First-principles data

With r2SCAN, we obtain for ordered Hg₀.₂₅Zn₀.₇₅Se₀.₂₅Te₀.₇₅ [R3m] a length of lattice vector a of 4.321 Å, a lattice parameter c of 42.59 Å, a crystal density of 6.212 g/cm³, a mean nearest-neighbour (NN) spacing of 2.604 Å, a smallest first-neighbour distance of zinc of 2.453 Å and a first-shell Zn bond distance (max.) of 2.650 Å.

Calculations on GdScO₂ [R3̄m] (under an applied pressure of 8 GPa) with PBEsol yield a length of lattice vector a of 3.506 Å, a lattice parameter c of 17.99 Å, a crystal density of 6.093 g/cm³, a mean nearest-neighbour (NN) spacing of 2.041 Å, a smallest first-neighbour distance of gadolinium of 2.273 Å and a first-shell Gd bond distance (max.) of 2.273 Å.

Calculations on strontium thioaluminate [I422] with r2SCAN yield a length of lattice vector a of 7.497 Å, a lattice parameter c of 5.887 Å, a crystal density of 2.708 g/cm³ and a mean nearest-neighbour (NN) spacing of 2.388 Å.

Calculations on MgZrAg [P4/nmm] with r2SCAN yield a length of lattice vector a of 3.327 Å, a lattice parameter c of 11.05 Å, a crystal density of 6.064 g/cm³ and a mean nearest-neighbour (NN) spacing of 2.891 Å.

Calculations on Ba₂AgAuO₄ [C2/m] with HSE06 yield a length of lattice vector a of 7.317 Å, a b-axis lattice constant of 10.18 Å, a lattice parameter c of 3.847 Å, a crystal density of 7.455 g/cm³, a mean nearest-neighbour (NN) spacing of 2.181 Å and a β (conventional cell) of 90.18 °.

With r2SCAN, we obtain for NaO₂Cl [C2/c] (-0.5% [001] uniaxial strain) a length of lattice vector a of 6.525 Å, a b-axis lattice constant of 6.385 Å, a lattice parameter c of 6.398 Å, a crystal density of 2.556 g/cm³, a mean nearest-neighbour (NN) spacing of 1.776 Å and a smallest first-neighbour distance of sodium of 2.384 Å. When NaO2Cl (C2/c) is measured, b = 6.442 Å (diffraction, on the paper's own axes). When unstrained NaO2Cl (C2/c) is measured, the density is 2.468 g/cm³.

Calculations on silver phosphate [P3̄m1] (+1% [112̄0] uniaxial strain) with HSE06 yield a length of lattice vector a of 6.825 Å, a lattice parameter c of 5.724 Å, a crystal density of 5.976 g/cm³, a mean nearest-neighbour (NN) spacing of 1.814 Å, a smallest first-neighbour distance of silver of 2.258 Å and a first-shell Ag bond distance (max.) of 2.677 Å. As measured, unstrained Ag3PO4 (cubic, P-43n) has a density of 6.37 g/cm³ (298 K).

Calculations on Ta₂Co [I4/mcm] ((110) biaxial strain, ε = +1%) with r2SCAN yield a length of lattice vector a of 6.076 Å, a lattice parameter c of 5.015 Å, a crystal density of 15.10 g/cm³, a mean nearest-neighbour (NN) spacing of 2.570 Å, a smallest first-neighbour distance of cobalt of 2.508 Å and a first-shell Co bond distance (max.) of 2.616 Å. In the lab, unstrained Ta2Co (I4/mcm) shows a = 6.116, c = 4.969 Å (diffraction).